ordered YTe0.5Se0.5 in R3m (-0.75% uniaxial strain along [11-20]) was studied in DFT (r2SCAN), where its lattice constant c equals 21.86 Å, its density equals 6.024 g/cm³, its mean distance to the nearest neighbour equals 2.909 Å, its shortest distance from Y to its first shell of neighbours equals 2.821 Å, its longest distance from Y to its first shell of neighbours equals 3.149 Å and its mean transverse strain equals 0.196 %. RbHgScF6 in P312 (-1.2% uniaxial strain along [11-20]) was studied in DFT (r2SCAN) (remark: doubtful: two programs disagree under PBEsol), where its lattice constant c equals 5.748 Å. Ba2Ag2SeTeF2 in P4mm (-1.5% biaxial strain in the (100) plane) was studied in hybrid DFT (HSE06), where its lattice constant c equals 9.527 Å, its density equals 6.497 g/cm³, its mean distance to the nearest neighbour equals 2.719 Å, its shortest distance from Ba to its first shell of neighbours equals 2.620 Å, its longest distance from Ba to its first shell of neighbours equals 2.686 Å and its strain normal to the (100) plane equals 1.042 %. When unstrained NiPtF6 (LiSbF6 type, R-3) is measured, a = 4.94, c = 13.69 Å (powder) and the density is 6.35 g/cm³ (powder). Within hybrid DFT (HSE06), NiPtF6 in R-3 (-0.75% biaxial strain in the (10-10) plane) is found to have a lattice constant c of 13.51 Å, a density of 6.133 g/cm³, a mean distance to the nearest neighbour of 1.941 Å, a shortest distance from Pt to its first shell of neighbours of 1.931 Å, a longest distance from Pt to its first shell of neighbours of 1.933 Å and a strain normal to the (10-10) plane of 0.669 %. Within DFT (r2SCAN), CsTlHfF6 in P312 (remark: doubtful: two programs disagree under PBEsol) is found to have a lattice constant c of 5.591 Å. Experiment gives unstrained SiO2 (cristobalite, P41212) a density of 2.26 g/cm³ (X-ray density, phase in fly ash sintered at 1200 C, X-ray diffraction). Experiment gives unstrained SiO2 (low cristobalite, P43212) a = 4.97, c = 6.93 Å. Within hybrid DFT (HSE06), low cristobalite (silica) (+1% biaxial strain in the (100) plane) is found to have a lattice constant c of 7.170 Å, a density of 2.140 g/cm³, a mean distance to the nearest neighbour of 1.608 Å, a shortest distance from Si to its first shell of neighbours of 1.607 Å and a longest distance from Si to its first shell of neighbours of 1.609 Å. Experiment gives unstrained PbO2 (plattnerite, P42/mnm) a density of 9.375 g/cm³ (given as specific gravity). Experiment gives unstrained PbO2 (rutile, P42/mnm) a = 4.946, c = 3.379 Å. rutile lead dioxide (-2.4% biaxial strain in the (100) plane) was studied in DFT (PBEsol), where its lattice constant c equals 3.332 Å, its density equals 9.447 g/cm³, its mean distance to the nearest neighbour equals 2.164 Å, its shortest distance from O to its first shell of neighbours equals 2.164 Å, its longest distance from O to its first shell of neighbours equals 2.192 Å and its strain normal to the (100) plane equals 3.493 %. Within DFT (r2SCAN), LaLuCu2O2Se2 in P4mm (+1% biaxial strain in the (100) plane) is found to have a lattice constant c of 8.861 Å, a density of 7.614 g/cm³, a mean distance to the nearest neighbour of 2.373 Å, a shortest distance from Lu to its first shell of neighbours of 2.200 Å, a longest distance from Lu to its first shell of neighbours of 2.221 Å and a strain normal to the (100) plane of -0.591 %. As measured, unstrained GaSe (hexagonal) has a density of 5.03 g/cm³ (300 K). As measured, unstrained GaSe (hexagonal, c = 23.86 polytype, R3m) has a = 3.74, c = 23.86 Å. Within HSE06+D3, γ-gallium selenide (+2% uniaxial strain along [1-100]) is found to have a lattice constant c of 24.32 Å, a density of 4.899 g/cm³, a mean distance to the nearest neighbour of 2.455 Å, a shortest distance from Ga to its first shell of neighbours of 2.449 Å, a longest distance from Ga to its first shell of neighbours of 2.477 Å and a mean transverse strain of -0.766 %. Within DFT (r2SCAN), Ca4CoCuAg2N2 in I4/mmm (remark: doubtful: two programs disagree under PBEsol) is found to have a lattice constant c of 7.337 Å. Within DFT (r2SCAN), TiSi2C3 in P3m1 (+0.5% biaxial strain in the (10-10) plane) is found to have a lattice constant c of 7.907 Å, a density of 3.422 g/cm³, a mean distance to the nearest neighbour of 1.916 Å, a shortest distance from Ti to its first shell of neighbours of 1.989 Å, a longest distance from Ti to its first shell of neighbours of 2.092 Å and a strain normal to the (10-10) plane of -0.239 %. Within hybrid DFT (HSE06), BeHg2Zn2Se5 in I-4m2 (-2.4% uniaxial strain along [100]) is found to have a lattice constant c of 29.92 Å, a density of 6.515 g/cm³, a mean distance to the nearest neighbour of 2.445 Å, a shortest distance from Zn to its first shell of neighbours of 2.449 Å, a longest distance from Zn to its first shell of neighbours of 2.469 Å and a mean transverse strain of 0.693 %. Experimentally, AgSnF6 (P-1) has a = 5.204, b = 5.253, c = 5.632 Å (powder, on the paper's own axes). AgSnF6 in P-1 (+1.5% biaxial strain in the (001) plane) was studied in DFT (r2SCAN), where its lattice constant c equals 5.647 Å, its density equals 4.741 g/cm³, its mean distance to the nearest neighbour equals 1.991 Å, its shortest distance from Sn to its first shell of neighbours equals 1.934 Å, its longest distance from Sn to its first shell of neighbours equals 2.002 Å and its strain normal to the (001) plane equals -1.139 %. Ga4CO4 in I-4 (+1.5% uniaxial strain along [110]) was studied in DFT (r2SCAN), where its lattice constant c equals 4.607 Å, its density equals 5.043 g/cm³, its mean distance to the nearest neighbour equals 1.885 Å, its shortest distance from O to its first shell of neighbours equals 1.877 Å, its longest distance from O to its first shell of neighbours equals 1.922 Å and its mean transverse strain equals -0.449 %. Measurements on unstrained Rb2MgF4 (K2NiF4 type, I4/mmm) find a = 4.055, c = 13.79 Å. Within hybrid DFT (HSE06), K2NiF4-type Rb2MgF4 (+3% uniaxial strain along [100]) is found to have a lattice constant c of 13.80 Å, a density of 3.832 g/cm³, a mean distance to the nearest neighbour of 2.261 Å, a shortest distance from Mg to its first shell of neighbours of 1.986 Å, a longest distance from Mg to its first shell of neighbours of 2.103 Å and a mean transverse strain of -0.757 %. Experiment gives unstrained CaMoO4 (powellite (scheelite type), I41/a) a density of 4.256 g/cm³ (298 K, X-ray density, X-ray diffraction). Experiment gives unstrained CaMoO4 (scheelite, I41/a) a = 5.226, c = 11.43 Å (298 K, X-ray diffraction). scheelite-type CaMoO4 in I41/a (+0.5% biaxial strain in the (110) plane) was studied in hybrid DFT (HSE06), where its lattice constant c equals 11.52 Å, its density equals 4.194 g/cm³, its mean distance to the nearest neighbour equals 1.880 Å, its shortest distance from O to its first shell of neighbours equals 1.762 Å, its longest distance from O to its first shell of neighbours equals 1.763 Å and its strain normal to the (110) plane equals -0.350 %. Within DFT (r2SCAN), PtNi in R-3m (-0.5% biaxial strain in the (11-20) plane) is found to have a lattice constant c of 12.65 Å, a density of 15.85 g/cm³, a mean distance to the nearest neighbour of 2.618 Å, a shortest distance from Ni to its first shell of neighbours of 2.618 Å, a longest distance from Ni to its first shell of neighbours of 2.711 Å and a strain normal to the (11-20) plane of 0.399 %. Measurements on unstrained AgAlSe2 (chalcopyrite, I-42d) find a = 5.968, c = 10.77 Å (298 K) and a density of 5.07 g/cm³ (X-ray). chalcopyrite AgAlSe2 in I-42d (-2% uniaxial strain along [100]) was studied in DFT (r2SCAN), where its lattice constant c equals 11.04 Å, its density equals 4.956 g/cm³, its mean distance to the nearest neighbour equals 2.460 Å, its shortest distance from Ag to its first shell of neighbours equals 2.654 Å, its longest distance from Ag to its first shell of neighbours equals 2.659 Å and its mean transverse strain equals 0.831 %. MgZn2In2O6 in R3m (-1% biaxial strain in the (11-20) plane) was studied in DFT (r2SCAN), where its lattice constant c equals 41.13 Å, its density equals 5.758 g/cm³, its mean distance to the nearest neighbour equals 1.990 Å, its shortest distance from O to its first shell of neighbours equals 1.916 Å, its longest distance from O to its first shell of neighbours equals 2.216 Å and its strain normal to the (11-20) plane equals 1.078 %. Within DFT (r2SCAN), AgNi7 in P4/mmm (remark: doubtful: two programs disagree under PBEsol) is found to have a lattice constant c of 14.15 Å. Experimentally, unstrained TiO2 (anatase, I41/amd) has a = 3.782, c = 9.502 Å (single crystal, diffraction) and a density of 3.9 g/cm³. Within DFT (r2SCAN), anatase titanium dioxide (-2% biaxial strain in the (100) plane) is found to have a lattice constant c of 9.399 Å, a density of 3.954 g/cm³, a mean distance to the nearest neighbour of 1.914 Å, a shortest distance from Ti to its first shell of neighbours of 1.900 Å, a longest distance from Ti to its first shell of neighbours of 2.006 Å and a strain normal to the (100) plane of 1.601 %. Within r2SCAN+rVV10, LiF in I4/mmm (remark: doubtful: two programs disagree under rVV10) is found to have a lattice constant c of 10.89 Å. BaZn2GaSn in Fmm2 was studied in DFT (r2SCAN), where its lattice constant c equals 11.21 Å, its density equals 6.380 g/cm³, its mean distance to the nearest neighbour equals 2.829 Å and its mean distance from Ga to its 5 nearest neighbours equals 2.660 Å. CdAg in R-3m was studied in DFT (r2SCAN) (remark: doubtful: two programs disagree under PBEsol), where its lattice constant c equals 14.33 Å.